With HISS+SOC, we obtain for BaPdO3 in C2/m a theoretical Eg (direct) of 4.300 eV. With HSE06, we obtain for the HgZn4S3Te2 (11-20) surface in R3m (6.1 Å thick film) a theoretical Eg (direct) of 2.568 eV. Calculations on the InSbO3 (11-20) surface in R3m (8.9 Å thick film) with HSE06 yield a theoretical Eg (direct) of 4.328 eV. Calculations on the scandium(III) selenide (010) surface in Fddd (10.7 Å thick film) with HISS yield a theoretical Eg (direct) of 2.158 eV. In experiments on bulk Sc2Se3 (Fddd), the band gap is 2.13 eV. Calculations on the (100) surface of PdTl2Br2Cl4 in I4/mmm (13.9 Å film) with vdW-DF-C09 yield a theoretical Eg (direct) of 0.671 eV. Calculations on a sheet of RhSbSe4 in C2/m (2 layers) with HSE06+D3 yield a theoretical Eg (direct) of 1.565 eV. Calculations on a two-dimensional (2D) nanosheet of lead(II) oxide in P6_3mc (1L) with HISS yield a theoretical Eg (direct) of 3.803 eV and a reciprocal of the direction-averaged inverse hole effective mass of 1.459 m_0. Measurements on bulk PbO (P4/nmm) find a smallest direct gap of 2.84 eV (300 K, optical absorption). Calculations on the Mg2Si3O8 (110) surface in C2/m (9.4 Å thick film) with PBEsol yield a theoretical Eg (direct) of 4.295 eV. With HSEsol, we obtain for Cs2BeO2 in C2/m a theoretical Eg (direct) of 3.730 eV. With HSE06, we obtain for CsCl-type cesium hydride a theoretical Eg (direct) of 3.639 eV. In the lab, CsH (Fm-3m) shows a band gap of 4.4 eV (at zero pressure). Calculations on potassium astatide in Fm-3m with PBEsol yield a theoretical Eg (direct) of 2.919 eV. With HSE06+D3, we obtain for Sb2STe2 in Pm a theoretical Eg (direct) of 0.596 eV and a reciprocal of the direction-averaged inverse hole effective mass of 0.134 m_0. Calculations on the zircon-type scandium vanadate (110) surface (7.2 Å thick film) with r2SCAN+D3(BJ)-ATM yield a theoretical Eg (direct) of 2.896 eV. When bulk ScVO4 (I41/amd) is measured, the optical gap is 3.49 eV (77 K, lowest band of the luminescence excitation spectrum). With rev-vdW-DF2, we obtain for magnesium germanium nitride in I-42d a theoretical Eg (direct) of 2.727 eV. In experiments on MgGeN2 (Pna21), the band gap is 4.28 eV (film, optical transmittance). With PBEsol, we obtain for the In2GaAlSe6 (001) surface in C2/c (5.3 Å thick film) a theoretical Eg (direct) of 1.308 eV. With r²SCAN, we obtain for the BaSrSeTe (11-20) surface in R3m (9.3 Å thick film) a theoretical Eg (direct) of 2.340 eV.